First-principles data

1. C8H8O14P2Sn4 [P21/c]: HSE06 computed band gap 3.67 eV
2. Sr3ScTi2O9 [P-3m1]: r2SCAN electrons per atom (filled shells, Sc 3d) 1.3, band centre from the Fermi level (filled shells, Sc 3d) -2.62 eV, electrons per atom (filled shells, Ti 3d) 2.0, band centre from the Fermi level (filled shells, Ti 3d) -3.11 eV, electrons per atom (filled shells, O 2p) 5.0, band centre from the Fermi level (filled shells, O 2p) -1.99 eV
3. TaNb2C2 [Immm]: r2SCAN bulk modulus 245 GPa
4. Sr3CuGe2 [Pnma]: r2SCAN mean Bader basin volume (Sr) 22.6 Å³, mean Bader basin volume (Cu) 21.8 Å³, mean Bader basin volume (Ge) 42.3 Å³
5. Ca2Ni3GaAs4 [P-4m2]: r2SCAN volume 17.1 Å³ per atom
6. RbMnP2O7 [P21/c]: r²SCAN+U shifted to the HSE06 gap refractive index at 589 nm (perpendicular to the ab plane) 1.62, refractive index at 589 nm (along a) 1.74, refractive index at 589 nm (along b) 1.79
7. Ba3Sr4(BO3)3F5 [P63mc]: r2SCAN gap slope with pressure 24.8 meV/GPa, computed gap slope with log volume -1.87 eV, computed least direct gap slope with log volume -1.97 eV, hydrostatic bulk modulus 75.4 GPa
8. Co2ZnGa5 [P42/m]: r2SCAN field gradient Vzz (Co) 0.82 ×10²¹ V/m², field gradient's asymmetry (Co) 0.84, quadrupole coupling size (Co) 8.35 MHz, highest NQR line (Co) 1.66 MHz, field gradient Vzz (Zn) -12.0 ×10²¹ V/m², field gradient's asymmetry (Zn) 0.07
9. Fe4Ni15As [P4/mmm]: r2SCAN mean Bader basin volume (Fe) 10.1 Å³, mean Bader basin volume (Ni) 11.0 Å³, mean Bader basin volume (As) 14.2 Å³
10. Cs4CeY3Se8 [R-3m]: r²SCAN+rVV10 shifted to the HSE06 gap refractive index at long wavelengths 2.09, electronic permittivity 4.39, refractive index at 589 nm 2.16, birefringence at long wavelengths 0.053, birefringence at 589 nm 0.064, onset of direct absorption at 1 per μm 4.68 eV
11. LiNpCu2P2 [P-3m1]: r2SCAN formation energy -0.83 eV per atom
12. Ag5HgSbO6 [P-31c]: r2SCAN bulk modulus 115 GPa
13. Ag3ZnF6 [P21/c]: r2SCAN bulk over shear modulus 4.87, longitudinal sound speed 3.88 km/s, transverse sound speed 1.56 km/s, mean sound speed 1.77 km/s, Debye temperature 221 K, minimum lattice thermal conductivity 0.69 W/(m K)
14. NbCoNi [Cmcm]: r2SCAN net magnetic moment 0.00 μB per atom
15. Pd7SbAs2 [I4/mmm]: r2SCAN electrons per atom (filled shells, Pd 4d) 9.3, band centre from the Fermi level (filled shells, Pd 4d) -3.27 eV, electrons per atom (filled shells, Sb 5s) 1.6, band centre from the Fermi level (filled shells, Sb 5s) -10.03 eV, electrons per atom (filled shells, Sb 5p) 3.2, band centre from the Fermi level (filled shells, Sb 5p) -4.51 eV
16. RbBaBiBr6 [P-31c]: r²SCAN+rVV10 field gradient Vzz (Rb) 1.24 ×10²¹ V/m², field gradient's asymmetry (Rb) 0.00, quadrupole coupling size (Rb) 4.01 MHz, highest NQR line (Rb) 2.00 MHz, field gradient Vzz (Ba) 4.98 ×10²¹ V/m², field gradient's asymmetry (Ba) 0.00
17. NASICON-type Li3Fe2(PO4)3: r²SCAN+U volume 11.3 Å³ per atom [measured: volume = 11.19 Å³/atom (diffraction)]
18. CrO3 [Amm2]: r²SCAN+rVV10 computed least direct gap 2.24 eV [measured: CrO3 (Ama2): optical gap = 2.0 eV (crystalline)]
19. ordered YSb0.8P0.2 [I4/mmm]: r²SCAN+rVV10 field gradient Vzz (P) -2.35 ×10²¹ V/m², field gradient's asymmetry (P) 0.00
20. ScPd7Si2 [I4/mmm]: r2SCAN elastic constant (C11) 242 GPa, elastic constant (C12) 157 GPa, elastic constant (C13) 118 GPa, elastic constant (C33) 262 GPa, elastic constant (C44) 43.1 GPa, elastic constant (C66) 102 GPa
21. LiTlI4 [I-4]: r²SCAN shifted to the HSE06 gap+SOC refractive index at 589 nm (across c) 2.76, refractive index at 589 nm (along c) 2.81
22. RbH2AsO4 [Fdd2]: r2SCAN quadrupole coupling size (H) 0.135 MHz, highest NQR line (H) 0.106 MHz, field gradient Vzz (As) -9.54 ×10²¹ V/m², field gradient's asymmetry (As) 0.57, quadrupole coupling size (As) 71.7 MHz, highest NQR line (As) 37.8 MHz
23. Hf2ZrSn [Cmcm]: r2SCAN states at the Fermi level per eV per atom of its element (Hf 5d) 0.51, states at the Fermi level per eV per atom of its element (Zr 4d) 0.74, states at the Fermi level per eV per atom of its element (Sn 5s) 0.006, states at the Fermi level per eV per atom of its element (Sn 5p) 0.074
24. NbRu4Al3 [Pmmm]: r2SCAN bulk modulus 229 GPa